Calculated properties

| Crystal | Space group | System | Method | Remark | Result | lab value |
|---|---|---|---|---|---|---|
| CaYIr4 intermetallic | F-43m, No. 216 | +1% biaxial strain in the (001) plane | HISS | - | D(E) averaged from about 0.2 eV below to about 0.2 eV above EF 0.643 states/eV per atom; strain energy per atom 2.967 meV atom⁻¹; avg. in-plane stress (+ = tension) 2.736 GPa | - |
| yttrium rhodium carbide YRhC2 | Amm2, No. 38 | - | r2SCAN meta-GGA | - | D(E) averaged from about 0.2 eV below to about 0.2 eV above EF 0.183 states/eV per atom; polarization-averaged intraband plasma energy 2.477 eV; orientationally averaged ρλ figure of merit 34.08 10⁻¹⁶ Ω m² | - |
| SrGa2Si2 | P-3m1 | - | HSE06 hybrid DFT | - | D(E) averaged from about 0.2 eV below to about 0.2 eV above EF 0.102 states/eV per atom | - |
| RhCuAl2 intermetallic | Fm-3m, No. 225 | - | HSE06 hybrid DFT | - | ΔHf -0.8 eV per atom | - |
| FeRh2In | P4/mmm | at 12 GPa | r2SCAN meta-GGA | without LO-TO splitting | maximum zone-center phonon frequency (no LO-TO splitting) 268 cm^-1 | - |
| CsKPdGe2 | P-6m2 | - | SOGGA | - | volume 41 Å3/atom | - |
| calcium palladium zinc phosphide Ca2PdZnP2 | P-6m2, No. 187 | - | HSE06 hybrid DFT | - | D(E) averaged from about 0.2 eV below to about 0.2 eV above EF 0.326 states/eV per atom | - |
| strontium molybdenum tungsten oxide Sr2MoWO6 | P-1, No. 2 | - | HSE06 hybrid DFT | doubtful: the cell and its end members may not have kept one structure | excess enthalpy over a mechanical mixture of C2/m SrMoO3 and C2/m SrWO3 -22.89 meV atom⁻¹ | - |
| Zr3GeO8 | I-42m, No. 121 | +1% biaxial strain in the (110) plane | rigid-ion Morse (force field) | - | volume 11 Å3/atom | unstrained Zr3GeO8 (I-42m): volume = 10.91 Å³/atom (diffraction) |
| strontium gold antimonide Sr2AuSb | Fm-3m, No. 225 | - | HSE06 hybrid DFT | - | theoretical band gap 0.9 eV | - |
| CaCu2O3 | Pmmn | - | HSE06 hybrid DFT | - | theoretical band gap 0.0 eV | - |
| Ag4Zn2Al intermetallic | Cmmm, No. 65 | - | PET-OMat-S (machine-learned potential) | without LO-TO splitting | maximum zone-center phonon frequency (no LO-TO splitting) 266 cm^-1 | - |